According to MACE-MPA-0 (machine-learned potential), K3 O4 Sb1 in I-43m has an E_form of -1.64 eV per atom. According to revPBE+D3(BJ), cubic magnesium germanide has an E_form of -0.28 eV per atom. Experiment gives it a formation enthalpy of -103 kJ/mol (least negative of the published measurements). According to GGA-PBE, In2AlAs3 in P3m1 (remark: doubtful: it includes the strain energy of another functional's geometry) has an E_form of -0.28 eV per atom. According to SevenNet-l3i5 (machine-learned potential), Mn1 Ni1 P2 in P-3m1 has an E_form of -0.47 eV per atom.